Simulation summary

r²SCANh, Reuss's bound, as under hydrostatic pressure run on α-BIBO finished: compression modulus = 30 GPa [experiment: bulk modulus = 38 GPa (high-pressure powder XRD)]
PBE run on calcite-type gallium orthoborate in R-3c, no. 167 finished: a = 4.626 angstrom, cell parameter along the c axis = 14.427 angstrom [experiment: a = 4.566, c = 14.176 Å (100 K, diffraction)]
RPBE run on CsCl-type FeTi finished: formation energy per atom = -0.38 eV per atom [experiment: formation enthalpy = -0.233 eV per atom (at 298 K, by solution calorimetry)]
PET-MAD (a learned potential that was trained on r²SCAN), at its own relaxed structure and not DFT's run on tantalum(IV) chloride in C2/m, no. 12 finished: formation energy per atom = -1.57 eV per atom [experiment: formation enthalpy = -705 kJ/mol (monoclinic, 298 K)]
HSE06 run on YAG (Y3Al5O12) in Ia-3d finished: calculated minimum vertical gap between the valence and conduction bands = 6.29 eV [experiment: band gap = 8.0 eV]
G0W0@r²SCAN run on Zn2PN3 in Cmc21, on the r2SCAN structure finished: calculated energy band gap = 4.42 eV [experiment: optical gap = 3.7 eV (at an unstated temperature, by diffuse reflectance spectroscopy, on a powder)]
optB86b-vdW run on sodium trifluoromanganate in Pnma, no. 62 finished: mean atomic volume = 12.7 Å^3/atom [experiment: volume = 12.76 Å³/atom (diffraction)]
LDA run on ulexite (NaCaB5O6(OH)6·5H2O) finished: a = 6.413 angstrom, length of lattice vector b = 8.440 angstrom, cell parameter along the c axis = 12.402 angstrom, α = 105.04 deg, unit-cell angle β = 90.77 deg, angle between the a and b axes = 107.71 deg
r²SCAN+rVV10 run on CuYb2BaO5 in Pnma, no. 62 finished: spin moment per Yb atom = 0.93 Bohr magnetons, spin moment per Cu atom = 0.60 Bohr magnetons
BLYP run on TaCl5 in C2/m (remark: it relaxed far from the starting structure) finished: calculated minimum vertical gap between the valence and conduction bands = 2.81 eV
PBEsol run on seligmannite (CuPbAsS3) finished: static dielectric constant ε0 = 23.1 [experiment: static permittivity = 40 (seligmannite, 295 K, at 2 GHz)]
HSE06 run on Rb4Ge(P2S6)2 in C2/c, on the r2SCAN+rVV10 structure finished: calculated energy band gap = 3.18 eV [experiment: Rb4Ge(P2S6)2 (monoclinic): band gap = 3.0 eV]
r²SCAN run on Rb2Zn3Se4O12 in P2_1/c, no. 14 finished: cohesive energy E_coh = 3.71 eV per atom
HSE06 run on pyrite FeS2 in Pa-3 finished: formation energy per atom = -0.43 eV per atom [experiment: formation enthalpy = -178.2 kJ/mol]
r²SCAN run on zinc-blende AlP in F-43m finished: calculated energy band gap = 1.93 eV [experiment: band gap = 2.45 eV (300 K, indirect)]
PBE+D3 run on δ-Y2S3 in P21/m finished: mean atomic volume = 23.2 Å^3/atom [experiment: volume = 23.57 Å³/atom (293 K, diffraction)]
OFR2 run on A15 trimolybdenum silicide in Pm-3n, no. 223 finished: a = 4.868 angstrom [experiment: a = 4.888 Å (A15)]
rev-vdW-DF2 run on olivine-type beryllium aluminium oxide finished: compression modulus = 220 GPa [experiment: bulk modulus = 242 GPa (olivine, single crystal, 300 K, isothermal, K' fixed at 4, natural sample, high-pressure X-ray diffraction)]
LDA run on Mn2Al3Si3O11(OH)3 in P21/m finished: compression modulus = 156 GPa
r²SCAN+rVV10 run on BaSi2O5 in Pnma finished: static dielectric constant ε0 = 7.4 [experiment: static permittivity = 6.7 (polycrystal, 92% dense, Hakki-Coleman resonator)]
PBE0 run on CdCeCsSe3 in Cmcm, no. 63, based on the r²SCAN-rVV10 crystal structure finished: calculated energy band gap = 3.77 eV [experiment: band gap = 2.4 eV (orthorhombic)]
PBEsol run on gray arsenic in R-3m, no. 166 finished: orientation-averaged shear modulus G = 40.7 GPa, Young's modulus (isotropic average) = 98.6 GPa, ν_iso = 0.211, elastic stiffness c11 = 150 GPa, elastic stiffness c12 = 44.8 GPa, elastic stiffness c13 = 30.6 GPa [experiment: Young's modulus = 39 GPa, C11 = 130.2 GPa (single crystal, ultrasonic pulse echo), C12 = 19.7 GPa (α-As), C13 = 62.3 GPa (295 K, quoted from Pace et al.)]
r²SCAN+D3 run on calcium aluminum silicon nitride in Cc, no. 9 finished: mean atomic volume = 11.6 Å^3/atom
BEEF-vdW run on rock-salt vanadium(III) nitride (remark: in its own antiferromagnetic order) finished: net magnetization = 0.00 μB per atom